Crystal, Space group, System, Theory, Remark, Result, expt.
ZrSn2S3Se3, P3m1, +1.5% uniaxial strain along [11-20], r²SCAN+D3(BJ), -, strain averaged over the two transverse directions -0.371 %, -
ordered Cd0.2Zn0.8Te, No. 156, -, GGA-PBEsol, -, mean atomic volume 29.1 Å³/atom, -
ordered Mg0.25Cd0.5Hg0.25S, No. 156, -, HISS+SOC, -, mean atomic volume 24.5 Å³/atom, -
chromium mononitride, No. 186, on the lattice of MoN, GGA-PBEsol, doubtful, mean nearest-neighbour distance 1.978 Å; average nearest-neighbor distance at the 6-coordinate Cr site 2.167 Å, -
BiSbV2O8, No. 3, +3% biaxial strain in the (100) plane, DFT-LDA, -, mean atomic volume 14.7 Å³/atom, -
zinc-blende InP, F-43m, +3.6% shear strain between [110] and [001], GFN1-xTB (tight binding), -, elastic strain energy 3.605 meV/atom; τ_shear 1.210 GPa, -
LuZnNO, No. 51, -, GGA-PBEsol, -, harmonic mean of the directional hole effective masses 0.668 m₀; isotropic shear modulus μ (Hill approximation) 45.54 GPa; modulus of elasticity (Hill average) 123.5 GPa; Poisson's ratio (Voigt–Reuss–Hill average) 0.356; longitudinal acoustic velocity (polycrystalline average) 4.889 km s⁻¹, -
BeGePAs, I212121, -, GGA-PBEsol, -, mean atomic volume 18.4 Å³/atom, -
Cd3Zn4Se7, R3m, +2% biaxial strain in the (0001) plane, MACE-MPA-0+D3(BJ) (machine-learned potential), -, lowest ω_opt(Γ) (< 0 if imaginary) 19.05 cm-1, -
SnCuSr, No. 194, -, r²SCAN, -, mean atomic volume 27.2 Å³/atom, -
iron(III) tantalate, No. 119, -2.4% biaxial strain in the (001) plane, HSE, doubtful: the result may have an error that comes from the set-up or the analysis, largest single-site spin moment (m_max) 4.104 μ_B, "unstrained FeTaO4 (P42/mnm): ordered moment = 2.96 μB (for Fe, 77 K)"
full-Heusler Co2MnSb, -, -, RPA@PBEsol, doubtful: it includes the strain energy of another functional's geometry, heat of formation -0.14 eV/atom, -
SO3, P21/c, -, r²SCAN+D3(BJ), -, cell length a 6.092 Å; cell parameter along the b axis 4.046 Å; unit-cell edge length c 8.956 Å; theoretical density 2.563 g/cm³; mean nearest-neighbour distance 1.463 Å; β (conventional cell) 110.0 degrees, "a = 6.2, b = 4.06, c = 9.31 Å (X-ray diffraction, on the paper's own axes), density = 2.42 g/cm³ (asbestos-like form)"
CaS2, Cmcm, -, r²SCAN, -, harmonic mean of the directional hole effective masses 0.562 m₀, -
W3S8O, No. 65, at 8 GPa, GGA-PBEsol, -, mean atomic volume 23.9 Å³/atom, -
IrMn2B2, No. 65, -, PBEsol+SOC, -, calculated band-gap energy 0.00 eV, -
c-boron phosphide, -, -2% uniaxial strain along [110], GGA-PBEsol, -, mean atomic volume 11.4 Å³/atom, unstrained BP (F-43m): volume = 11.68 Å³/atom (diffraction)
ordered Ba0.5Sr0.5N3Cl, No. 6, -, r²SCAN, -, mean atomic volume 18.2 Å³/atom, -
NaMgSb, F-43m, -, rSCAN, -, electron effective mass m* 0.12 m₀, -
Sr2EuAl, P4mm, -, HSE, -, lowest ω_opt(Γ) (< 0 if imaginary) 53.01 cm-1, -
BaB2SiTe6, No. 1, -, HLE17, -, calculated band-gap energy 1.78 eV, -
AlSiTe3, P-31m, -, optB86b-vdW, -, mean atomic volume 29.1 Å³/atom, -
Al2NaS3I, No. 8, -2.25% biaxial strain in the (001) plane, GGA-PBEsol, without LO-TO splitting, highest Γ-point phonon frequency 492 cm-1, -
magnesium cyanamide, No. 166, -2% biaxial strain in the (0001) plane, GGA-PBEsol, -, εs 7.9, -